Formula, Space group, System, Theory, Remark, Result, measured
B₂NAs, P6̄m2, -, rev-vdW-DF2, doubtful, lattice constant c 6.688 Å, -
hcp Ru, P6₃/mmc, +1.5% (101̄0) biaxial strain, r²SCAN, -, lattice constant c 4.328 Å; density 12.13 g/cm³; mean distance to the nearest neighbour 2.666 Å; shortest distance from Ru to its first shell of neighbours 2.666 Å; longest distance from Ru to its first shell of neighbours 2.749 Å; strain normal to the (10-10) plane -0.899 %, "unstrained Ru (P63/mmc): density 12.37 g/cm³ (293 K); unstrained Ru (hcp, P63/mmc): a = 2.706, c = 4.282 Å"
PbTiCl6, R3, -, rev-vdW-DF2, doubtful, lattice constant c 16.49 Å, -
LaLuO3, P21/m, -, GGA-PBE, doubtful, lattice constant c 6.618 Å, -
ordered Cs₀.₅Li₀.₅Te₀.₂₅Se₀.₇₅, P3m1, at p = 0.5 GPa, GGA-PBE, doubtful, lattice constant c 11.78 Å; mean distance to the nearest neighbour 2.948 Å, -
PrBi₂O₄I, P4/mmm, uniaxial strain ε = +0.5% along [100], GGA-PBEsol, -, lattice constant c 9.431 Å; density 8.394 g/cm³; mean distance to the nearest neighbour 2.444 Å; shortest distance from Bi to its first shell of neighbours 2.254 Å; longest distance from Bi to its first shell of neighbours 2.262 Å; mean transverse strain -0.178 %, "unstrained PrBi2O4I (P4/mmm): a = 3.969, c = 9.619 Å (diffraction)"
PtCu, P4mm, uniaxial strain ε = -1.5% along [100], DFT-LDA, -, lattice constant c 10.63 Å; density 16.62 g/cm³; mean distance to the nearest neighbour 2.551 Å; shortest distance from Cu to its first shell of neighbours 2.449 Å; longest distance from Cu to its first shell of neighbours 2.718 Å; mean transverse strain 0.636 %, "unstrained PtCu (hongshiite, R-3m): density 15.75 g/cm³"
tetragonal PbTiO₃, P4mm, uniaxial strain ε = +3% along [001], GGA-PBEsol, doubtful, lattice constant c 4.385 Å, "unstrained PbTiO3 (tetragonal, P4mm): a = 3.905, c = 4.152 Å (298 K)"